DFT results

| formula | space group | system | functional | remark | result | expt. |
|---|---|---|---|---|---|---|
| gold cadmium iodide Au2CdI4 | P-42m | - | PET-OMat-S (machine-learned potential) | - | c44 7.68 GPa; Poisson's ratio (Voigt–Reuss–Hill average) 0.335; polycrystalline longitudinal sound velocity 1.889 km s⁻¹; aggregate shear-wave velocity VS 0.940 km s⁻¹; elastic Debye temperature θD 92.68 K | - |
| palladium aluminum fluoride PdAl2F6 | Fm-3m | on the lattice of PdTl2F6 | DD-RSH-CAM | - | calculated Eg (direct) 3.323 eV | - |
| MgPbCdSnTe4 | P2/m | - | DFT (PBEsol) | - | calculated bandgap energy 0.0 eV | - |
| palladium aluminum silicide PdAl4Si | I41/amd | - | r2SCAN meta-GGA | - | atomic volume 17 A^3/atom | - |
| MgZn3S2Te2 | Amm2 | - | PET-OMAD-S (machine-learned potential) | without LO-TO splitting | highest-frequency Γ mode without LO–TO splitting 334 cm⁻¹ | - |
| cobalt tin iodide CoSn2I6 | C2/m | - | PBEsol+SOC | - | max. atomic spin moment ms 2.245 μ_B; maximum absolute local orbital moment 0.306 μ_B | - |
| alpha′-Ag3In | Pm-3m | - | HSEsol | - | atomic volume 18 A^3/atom | volume = 17.79 Å³/atom (diffraction) |
| tin lead sulfide SnPbS2 | P-3m1 | - | HISS+SOC | - | atomic volume 26 A^3/atom | - |